Simulation summary

1. ordered Mg0.25Cd0.75S0.25Te0.75 (R3m, #160), neutral magnesium vacancy, 32-atom cell: HSE calculated width of the largest electronic gap close to E_F 1.150 eV, calculated gap between the highest occupied and lowest unoccupied levels 0.000 eV
2. Au3Sn2Sb (C2/c, #15), (110) face, 13.1 Å film: r2SCAN+D3(BJ)-ATM workfunction 4.45 eV
3. Ti3IrCo2 (P-3m1, #164), (10-10) face, 7.3 Å film: r²SCAN (remark: doubtful) workfunction 3.93 eV
4. Sn5Ge3Si4 (P3m1): GGA-PBEsol calculated gap between the highest occupied and lowest unoccupied levels 0.000 eV
5. TiTaW4 (Cmmm, #65), (100) face, 8.9 Å film: LDA workfunction 4.93 eV
6. CoNi2, (001) film, about 10 Å thick, with Pt for the outermost Ni: HSE03 electronic DOS in a window of about ±0.2 eV centered on the Fermi energy 0.368 states/eV per atom, spin polarization near the Fermi level -48.20 %, largest local spin magnetic moment μ_spin 2.230 μB
7. K2AgCoH6 (P-3m1, #164), (11-20) face, 11.2 Å film: r2SCAN+rVV10 surface energy γ 0.46 J m-2
8. Hg3AsS4Br (P63mc, #186): SOGGA calculated width of the largest electronic gap close to E_F 1.426 eV, calculated gap between the highest occupied and lowest unoccupied levels 1.426 eV; vs experiment: band gap = 2.43 eV (optical absorption)
9. Ti2GaN (P63/mmc), Ag substituting for Ti, 1 in 16: LDA electronic DOS in a window of about ±0.4 eV centered on the Fermi energy 0.421 states/eV per atom
10. 1T-VS2 (P-3m1): PBEsol+DMFT highest long-lived on-site d-electron moment in the paramagnetic (PM) phase 0.453 μB, maximum equal-time d-shell moment 1.842 μB, effective mass enhancement 1.439
11. CaNi3Si2 (P6/mmm, #191), zinc incorporated on the silicon sublattice, 1 in 12: GGA-PBEsol ΔE_sub 0.98 eV
12. TiCoP (Pnma), (010) surface, 5.3 Å film: r2SCAN+rVV10 workfunction 4.42 eV
13. LaTi2Rh2 (I4/mmm, #139), lutetium incorporated on the lanthanum sublattice, 1 in 5: vdW-DF2 electronic DOS in a window of about ±0.4 eV centered on the Fermi energy 0.926 states/eV per atom
14. BaScAu (P4/nmm, #129): BEEF-vdW calculated VBM–CBM gap 0.00 eV
15. FeBi2HfO6 (P21/c): HSE separation of the closest pair of atoms 2.072 Å
16. Hf2Ti4In2C (I4/mmm, #139), neutral hafnium self-interstitial, 36-atom cell, from the pure elements: r2SCAN+SOC (remark: doubtful: it includes the strain energy of another functional's geometry) defect formation energy 4.48 eV